| Formula | Space group | System | experiment | Theory | Remark | Result |
|---|---|---|---|---|---|---|
| Mg3ZnO4 | C2/m | neutral O vacancy (site 2 of 4), 32-atom cell | - | LDA | - | computed largest eigenvalue gap in the neighborhood of the Fermi level 2.014 eV; computed HOMO-LUMO energy gap ΔEHL 2.014 eV |
| Cd5Zn2Se3Te4 | P1, #1 | neutral antisite Zn on the Te sublattice (site 3 of 4), 28 atoms per supercell | - | HSE | - | computed largest eigenvalue gap in the neighborhood of the Fermi level 0.803 eV; computed HOMO-LUMO energy gap ΔEHL 0.803 eV |
| LiCO2 | P21/c, #14 | - | - | HSE | - | computed largest eigenvalue gap in the neighborhood of the Fermi level 5.678 eV; computed HOMO-LUMO energy gap ΔEHL 5.678 eV |
| gahnite (ZnAl2O4) | - | - | - | r2SCANh | - | computed largest eigenvalue gap in the neighborhood of the Fermi level 5.791 eV; computed HOMO-LUMO energy gap ΔEHL 5.791 eV |
| BS2 | P21/c, #14 | C dopant on a B site (site 2 of 2), 1 out of 8 | - | HSE06+D3(BJ) | - | computed largest eigenvalue gap in the neighborhood of the Fermi level 1.719 eV; computed HOMO-LUMO energy gap ΔEHL 1.719 eV; net spin magnetisation per cell 1 Bohr magnetons; maximum local spin moment 0.343 Bohr magnetons |
| K3Au3As2 | R-3m, #166 | - | - | WC | - | computed largest eigenvalue gap in the neighborhood of the Fermi level 1.113 eV; computed HOMO-LUMO energy gap ΔEHL 1.113 eV |
| MgGeSn2O6 | R3, #146 | Bi dopant on a Sn site (site 1 of 2), 1 out of 8 | - | HSE | - | computed largest eigenvalue gap in the neighborhood of the Fermi level 2.333 eV; computed HOMO-LUMO energy gap ΔEHL 0.000 eV; net spin magnetisation per cell 1 Bohr magnetons; maximum local spin moment 0.121 Bohr magnetons |
| KNaSr2Br6 | R3, #146 | neutral missing Br atom (site 2 of 2), 30 atoms per supercell | - | GGA-PBEsol | - | computed largest eigenvalue gap in the neighborhood of the Fermi level 3.410 eV; computed HOMO-LUMO energy gap ΔEHL 0.136 eV |
| BaSrCu2S2F2 | P4mm, #99 | - | - | HSE | - | computed largest eigenvalue gap in the neighborhood of the Fermi level 2.933 eV; computed HOMO-LUMO energy gap ΔEHL 2.933 eV |
| In6AlP7 | R3m, #160 | neutral missing P atom (site 5 of 7), 42 atoms per supercell | - | vdW-DF-C09 | - | computed largest eigenvalue gap in the neighborhood of the Fermi level 0.241 eV; computed HOMO-LUMO energy gap ΔEHL 0.000 eV |
| Ga7Te10 | R32, #155 | Ti dopant on a Te site (site 4 of 5), 1 out of 20 | - | HSE | - | computed largest eigenvalue gap in the neighborhood of the Fermi level 0.980 eV; computed HOMO-LUMO energy gap ΔEHL 0.980 eV |
| Sc4In3N7 | Imm2, #44 | Al dopant on an In site (site 3 of 3), 1 out of 6 | - | r²SCAN | - | computed largest eigenvalue gap in the neighborhood of the Fermi level 1.496 eV; computed HOMO-LUMO energy gap ΔEHL 1.496 eV |
| WSSe | Pnma | - | WSSe (P3m1): optical gap 1.89 eV (film, 1 layer, 4 K, reflectance contrast and photoluminescence) | vdW-DF2 | - | computed largest eigenvalue gap in the neighborhood of the Fermi level 1.032 eV; computed HOMO-LUMO energy gap ΔEHL 1.032 eV |
| herzenbergite (SnS) | - | Ca dopant on a Sn site, 1 out of 16 | undoped SnS (Pnma): band gap 1.1 eV | PBE0-1/3 | - | computed largest eigenvalue gap in the neighborhood of the Fermi level 2.355 eV; computed HOMO-LUMO energy gap ΔEHL 2.355 eV |
| cinnabar-type HgSe | - | Na dopant on a Hg site, 1 out of 12 | undoped HgSe (F-43m): band gap 0.0 eV (zero-gap material) | HSE | - | computed largest eigenvalue gap in the neighborhood of the Fermi level 1.471 eV; computed HOMO-LUMO energy gap ΔEHL 0.000 eV |
| Mg2C3 | P21/c, #14 | Cl dopant on a C site (2-fold site), 1 out of 18 | - | r²SCAN | doubtful | computed largest eigenvalue gap in the neighborhood of the Fermi level 0.944 eV |
| YSc4InN6 | P-3m1, #164 | C dopant on a N site (next to 3 Sc and 3 Y), 1 out of 18 | - | HSE | doubtful: the run may have ended in a false, metastable or unconverged electronic or spin state | computed largest eigenvalue gap in the neighborhood of the Fermi level 0.868 eV; computed HOMO-LUMO energy gap ΔEHL 0.000 eV |
| FeGa3 | P42/mnm | - | - | LDA | - | computed largest eigenvalue gap in the neighborhood of the Fermi level 0.436 eV; computed HOMO-LUMO energy gap ΔEHL 0.436 eV |
| YAlO3 | Pnma, #62 | - | - | mBJ | - | computed largest eigenvalue gap in the neighborhood of the Fermi level 6.842 eV; computed HOMO-LUMO energy gap ΔEHL 6.842 eV |
| MnGa2O4 | I-4, #82 | neutral missing Mn atom, 35 atoms per supercell | - | HSE | doubtful | computed largest eigenvalue gap in the neighborhood of the Fermi level 1.806 eV |
| Cd2HgZnS4 | P-4m2, #115 | - | - | HSE | - | computed largest eigenvalue gap in the neighborhood of the Fermi level 1.734 eV; computed HOMO-LUMO energy gap ΔEHL 1.734 eV |
| Cs2NiBrCl5 | I4mm, #107 | - | - | DD-r2SCANH | - | computed largest eigenvalue gap in the neighborhood of the Fermi level 2.297 eV; computed HOMO-LUMO energy gap ΔEHL 2.297 eV |
| kyanite (Al2SiO5) | P-1 | - | band gap 9.4 eV (kyanite, 300 K, normal-incidence specular reflectance) | PBE0 | - | computed largest eigenvalue gap in the neighborhood of the Fermi level 8.479 eV; computed HOMO-LUMO energy gap ΔEHL 8.479 eV |
| rhombohedral LaGaO3 | R-3c, #167 | Sn dopant on a Ga site, 1 out of 8 | undoped LaGaO3 (Pnma): band gap 4.4 eV | r2SCAN+rVV10 | - | computed largest eigenvalue gap in the neighborhood of the Fermi level 3.913 eV; computed HOMO-LUMO energy gap ΔEHL 0.000 eV |